DFT results

Compound; Space group; Case; Method; Calculated energy band gap [eV]; experimental value
BaS2; I4/mcm; +1.5% biaxial strain in the (001) plane, other dimensions held; DD-r²SCANH; 3.0; BaS2 (C2/c): optical gap = 2.7 eV (give or take 0.1, taken as an indirect gap, at room temperature, from a Tauc plot of transmittance, on a polycrystalline film)
As1 Ca1 Cl1 Mg1; R-3m, #166; at 6 GPa; DD-r²SCANH; 3.3; -
orthorhombic arsenic; -; -; HSE06+D3(BJ); 0.3; band gap = 0.3 eV (orthorhombic, approximate, electrical gap, conductivity vs temperature)
Cd1 Ge1 O4 Pb1; Pmc21, #26; -0.8% equibiaxial strain in (100); r2SCAN meta-GGA; 0.0; -
Ta3TeS; Cmcm; -; vdW-DF-cx; 0.0; -
Al1 B3 Sb4; Cm, #8; -; r2SCAN meta-GGA; 0.3; -
C1 Hf1 N1 Ta1; Pmma, #51; -; HISS; 0.0; -
CsK3S2; P-4m2; -; DD-RSH-CAM; 4.1; -